DFT results

Calculations on Ni<sub>17</sub>La<sub>2</sub> [R-3m] (double counting: fixed, kelvin: 600) with PBEsol+DMFT at 600 K with a fixed double counting, paramagnetic yield a DMFT spectral gap in the paramagnetic state of 0.0 eV, a DMFT mass enhancement of 1.9, a γ<sub>DMFT</sub> per f.u. of 193.1 mJ/(mol K²), a largest PM-state long-lived site magnetic moment along one axis calculated with DMFT of 0.3 Bohr magnetons and a largest DMFT instantaneous local moment m<sub>inst</sub> along the spin quantisation axis of 1.03 Bohr magnetons. Calculations on NaScTi2O6 [Pmc21] with HSE06 yield a calculated band gap of 4.43 eV. With r2SCAN+U+rVV10, we obtain for FeNbI6 [C2] an average volume per atom of 36.5 Å³ per atom. With r²SCAN, we obtain for EuAl3B [Pm-3m] a heat of formation of 0.21 eV per atom. With r²SCAN, we obtain for IrKBr<sub>2</sub>F<sub>4</sub> [C2/c] a crystal density of 4.60 g/cm^3, an E<sub>compound</sub> − E<sub>competing</sub> phases of 55 meV per atom and a cohesive energy of 3.41 eV per atom. Calculations on orthorhombic AgF<sub>2</sub> with r²SCAN yield a modulus of rigidity (G) of 20 GPa and a tensile modulus of 55 GPa. With r²SCAN, we obtain for TlRb<sub>3</sub>F<sub>6</sub> [P2<sub>1</sub>/c] an average volume per atom of 20.6 Å³ per atom. As measured, TlRb3F6 (I4/mmm) has a volume of 20.11 Å³/atom (diffraction). Calculations on AgPdMg [P-3m1] with r²SCAN yield a heat of formation of -0.40 eV per atom. Calculations on Mn<sub>3</sub>O<sub>4</sub>F [C2/c] with r2SCAN+U yield a crystal density of 4.64 g/cm^3 and an E<sub>compound</sub> − E<sub>competing</sub> phases of 37 meV per atom. Calculations on Li<sub>2</sub>Ge<sub>2</sub>Se<sub>5</sub> [Cmc2<sub>1</sub>] with r²SCAN yield an average volume per atom of 25.4 Å³ per atom. With r²SCAN, we obtain for α-quartz BeF<sub>2</sub> [P3<sub>1</sub>21] a crystal density of 2.40 g/cm^3 and a cohesive energy of 5.36 eV per atom. In experiments on BeF2 (amorphous), the density is 1.986 g/cm³ (298 K). In experiments on BeF2 (cristobalite), the cohesive energy is 4.94 eV per atom. With r²SCAN, we obtain for TiFeBe2Ge [I4/mmm] (no spin) a crystal density of 5.57 g/cm^3, a cohesive energy of 4.30 eV per atom and a total DOS at the Fermi energy of 1.14 per eV per atom. With PBE, we obtain for Sc2IrPt [Fm-3m] a heat of formation of -1.10 eV per atom. With r²SCAN, we obtain for SiOS [Pm] a heat of formation of -1.85 eV per atom. Calculations on chalcopyrite GaAgSe<sub>2</sub> [I-42d] with HSE06 yield an average volume per atom of 25.1 Å³ per atom. Measurements on it find a volume of 24.26 Å³/atom (diffraction). With r2SCAN+rVV10, we obtain for CsCuBr2 [C2/c] an average volume per atom of 31.9 Å³ per atom.